compound & space group & system & theory & remark & result & expt. \\
\hline
Si1 Sn5 & P-3m1, trigonal & neutral Cu interstitial, Sn-rich limit, 36-atom supercell & PET-OMat-S (machine-learned potential) & - & defect formation enthalpy ΔHf 0.77 eV & - \\
1T-niobium diselenide & - & isolated sheet, 4L & PBE+D3(BJ) & - & work function 4.97 eV & NbSe2 (P63/mmc): work function 5.9 eV \\
Cd1 S4 Te1 Zn4 & R3m, rhombohedral & (11-20) surface, film 8.0 angstroms in thickness & DFT-PBE & - & ionization potential (IP) 5.56 eV & - \\
Co1 Mo1 Ti1 & Ima2, orthorhombic & (010) surface, film 11.7 angstroms in thickness & DFT (LDA) & doubtful: it includes the strain energy of another functional's geometry & surface energy γ 3.21 J/m^2 & - \\